With HSE, we obtain for Al4N3P in P3m1 (remark: without LO-TO splitting) a maximum zone-center phonon frequency (no LO-TO splitting) of 796 cm^-1.
Calculations on Mg3N2 in P6_3/mmc (-2.25% biaxial strain in the (0001) plane) with SG4 yield a ΔE vs. the undeformed cell of 12.18 meV/atom and an avg. in-plane stress (+ = tension) of -7.157 GPa.
With DFT-LDA, we obtain for FeNbO4 in Cmmm (remark: not the ground state) a magnetic moment per atom of 0.8 Bohr magnetons per atom.
Calculations on CaTi2Ir2 in I4/mmm with r2SCAN-L yield a formation enthalpy of -0.8 eV atom⁻¹.
Calculations on V2B3 in Cmcm with AM05 yield a theoretical band gap of 0.0 eV.
With rVV10, we obtain for Mg5C in R-3m a volume of 20 Å^3/atom.
Calculations on Hf3Pt2SSe9 in P3m1 (+1% uniaxial strain along [1-100]) with r2SCAN+rVV10 yield a theoretical band gap of 0.5 eV.
With HSE, we obtain for CsBeAs in C2/m a theoretical band gap of 2.2 eV.
With B3LYP, we obtain for ZnV2O6 in C2 (+1.5% biaxial strain in the (100) plane, other dimensions held) a theoretical band gap of 4.4 eV. When unstrained ZnV2O6 (C2/m) is measured, the band gap is 2.09 eV (powder, diffuse reflectance).
Calculations on VWSe3Te in P3m1 with rVV10 yield a stiffness matrix element C13 of 12.81 GPa, a stiffness matrix element C33 of 53.24 GPa, a stiffness matrix element C44 of 11.21 GPa, a largest atomic spin magnetic moment of 0.853 μB and a Poisson's ratio (Hill) of 0.260.
With r²SCAN, we obtain for B3P2Sb in Imm2 (at 4 GPa) a lowest optical-branch frequency at the BZ center (negative for an imaginary mode) of 183.9 cm^-1, a Tr(κL)/3 at 300 K of 163.8 W/m-K and an isotropic average of the lattice thermal conductivity tensor at 300 K in the absence of isotopic disorder of 183.8 W/m-K.
Calculations on Au3CuCl4 in I-42m with AM05 (remark: doubtful: it includes the strain energy of another functional's geometry) yield a formation enthalpy of 0.1 eV atom⁻¹.
Calculations on ordered GeI1.25Br0.75 in Cm with rVV10 yield a volume of 34 Å^3/atom.
Calculations on La2Cu2GeZn in P-6m2 with PET-OMat-S (machine-learned potential) yield a lowest optical-branch frequency at the BZ center (negative for an imaginary mode) of 50.84 cm^-1.
Calculations on Ba2AuSb in P4/mmm with HSE yield an average DOS within approximately ±0.2 eV of the Fermi level of 0.226 states/eV per atom and an avg. Fermi velocity vF of 7.123 10⁵ m/s.
With r²SCAN, we obtain for double perovskite MgLa2GeO6 (+1% uniaxial strain along [11-20]) (remark: doubtful: the cells may differ in a second way, such as a distortion that only some of them made, so their differences needn't come from the stated change) a ΔE vs. the undeformed cell of 0.815 meV/atom.